Simulation summary

SCAN run on TaW3Mo2N6 (space group P3m1), +0.8% biaxial strain in the (0001) plane finished: calculated energy gap = 0.0 eV
PET-MAD-S 1.6+D3(BJ) (machine-learned potential) run on α-CsPbI3 finished: formation energy = -1.4 eV per atom [measured: CsPbI3 (Pnma): formation enthalpy -538.9 kJ/mol (solution calorimetry in DMSO)]
PBEsol run on PbCd5S2Se4 (space group Cm), +1.5% uniaxial strain along [010] (remark: doubtful) finished: directional harmonic mean hole mass ⟨1/mh*⟩⁻¹ = 0.881 m₀
PBEsol run on PdNiGeSi (space group Pm) finished: mean atomic volume = 14 Å³/atom
PBE+U run on BaLa3Cr4O12 (space group Pm) finished: net magnetic moment μ = 0.0 Bohr magnetons per atom
r2SCAN run on Ba2ScTaO6 (space group P4/mmm), -3.6% biaxial strain in the (001) plane, other dimensions held (remark: without LO-TO splitting) finished: highest optical phonon frequency at Γ = 758 1/cm
PBE+U run on Ca4Ni6SO16 (space group Fmm2) finished: maximum atom-resolved spin moment = 2.080 μB
BLYP run on WSnS4, sheet (remark: doubtful) finished: mean density of states in a window of roughly ±0.2 eV centred on EF = 0.240 states/eV per atom